Computed values

r2SCAN meta-GGA gives a Sb dopant on a Sn site in GeSiCSn [Pmc21] (site fraction 1/8) a lattice constant a of 3.764 Å, a lattice constant b of 6.524 Å, a lattice constant c of 5.948 Å, a mean distance from the doped site to its 2 nearest neighbours of 2.272 Å and a change in volume per atom of 0.684 %.
r2SCAN meta-GGA gives thortveitite (scandium disilicate) a lattice constant a of 6.524 Å, a lattice constant b of 8.520 Å, a lattice constant c of 4.694 Å, a density of 3.368 g/cm³, a mean distance to the nearest neighbour of 1.710 Å and a β of the conventional cell of 102.7 °. In experiments on Sc2Si2O7 (C2/m), a = 6.505, b = 8.501, c = 4.68 Å (295 K, powder X-ray diffraction, on the paper's own axes) and the density is 3.39 g/cm³.
r2SCAN meta-GGA gives KCdCO3F [P-6c2] a lattice constant a of 5.124 Å and a lattice constant c of 8.900 Å. As measured, it has a = 5.135, c = 8.846 Å (293 K, diffraction).
r2SCAN meta-GGA predicts that a Ga dopant on a Hg site (next to 4 Se) in ordered Hg0.375Zn0.625S0.125Se0.875 [Pm] (site fraction 1/6) has a lattice constant a of 8.241 Å, a lattice constant b of 4.097 Å, a lattice constant c of 12.37 Å, a mean distance from the doped site to its 4 nearest neighbours of 2.467 Å and a change in volume per atom of -0.256 %.